Simulation summary

hybrid DFT (HSE06) predicts that the scandium magnesium zinc nitride Sc6MgZnN2 in R32 (remark: doubtful: it includes the strain energy of another functional's geometry) has a formation enthalpy of -0.98 eV per atom.

DFT (r2SCAN) gives the La-Cu-Pb-Sn compound La2Cu2PbSn in P-6m2 (-1.6% (0001) biaxial strain) a density of states N(E) averaged over approximately EF ± 0.2 eV of 0.388 states/eV per atom, an E_strain of 6.588 meV per atom and a mean in-plane stress (negative in compression) of -2.506 GPa.

DFT (r2SCAN) gives La2MoO6 in I-42m (at 3 GPa) a unit-cell edge length a of 4.236 Å, a c-axis lattice parameter of 16.15 Å, a mass density of 5.385 g/cm^3, a mean nearest-neighbor separation of 2.048 Å, a d_min(O–first shell) of 1.764 Å and a longest O–X distance (X = first-shell neighbor) of 2.404 Å. When La2MoO6 (I-42m) at ambient pressure is measured, a = 4.089, c = 15.99 Å (diffraction).

hybrid DFT (HSE06) gives SiMnSe4 in C2/m (lattice fixed to that of TiMnSe4) a density of states N(E) averaged over approximately EF ± 0.2 eV of 0.066 states/eV per atom, a spin polarization P close to the Fermi level of 94.06 % and a maximum local spin moment of 3.643 μ_B.

vdW-DF3-opt1 predicts that the Hf-Pd-Ga-Bi compound Hf2Pd2GaBi in P-4m2 has a lowest zone-center optical phonon frequency (negative if imaginary) of 86.80 cm^-1.

DFT (r2SCAN) predicts that HfTaNb2W4 in C2/m has an average Hf-site bond length (8 nearest neighbors) of 2.829 Å.

WC gives the platinum palladium nickel silicide PtPd3Ni2Si3 in Amm2 a density of states N(E) averaged over approximately EF ± 0.2 eV of 0.242 states/eV per atom.

PBEsol+DMFT predicts that the Ru-Co-Cu compound RuCo3Cu in R3m has a largest lasting magnetic moment of any d shell in the paramagnetic regime of 0.881 μ_B, a largest instantaneous d-shell magnetic moment of 1.649 μ_B and a quasiparticle mass renormalisation of 2.104.

hybrid DFT (HSE06) gives Zr3GeO8 in I-42m (-1.6% [001] uniaxial strain) a mean atomic volume of 10.8 Å3/atom. Experimentally, unstrained Zr3GeO8 (I-42m) has a volume of 10.91 Å³/atom (diffraction).

DFT (PBEsol) gives the hafnium zirconium ruthenium nitride Hf3Zr2RuN6 in P3m1 a density of states N(E) averaged over approximately EF ± 0.4 eV of 0.369 states/eV per atom.

DFT (r2SCAN) gives the barium lead silver oxide BaPb2Ag3O6 in C2/m a mean atomic volume of 16.3 Å3/atom.

DFT (LDA) gives the cesium magnesium hydride Cs2MgH4 in I4/mmm a mean atomic volume of 17.7 Å3/atom. Experiment gives Cs2MgH4 (Pnma) a volume of 23.59 Å³/atom (diffraction).

MACE-MPA-0 (machine-learned potential) predicts that the lanthanum palladium gallium silicide LaPdGaSi in Cmcm has a formation enthalpy of -0.82 eV per atom.

DFT (r2SCAN) gives titania in I4_1/amd a mean atomic volume of 24.3 Å3/atom. Experimentally, TiO2 (P42/mnm) has a volume of 10.40 Å³/atom (diffraction).

PET-OMat-S (machine-learned potential) predicts that ZnB2GeN4 in I-42m has a formation enthalpy of -0.40 eV per atom.

DFT (r2SCAN) predicts that TiSeO in P3_1 (lattice fixed to that of GeSeO) has a harmonic average of the effective mass of holes over crystal directions of 1.055 m₀, a C11 of 4.61 GPa, a C12 of 4.73 GPa, a C13 of -1.01 GPa and a C33 of 47.35 GPa.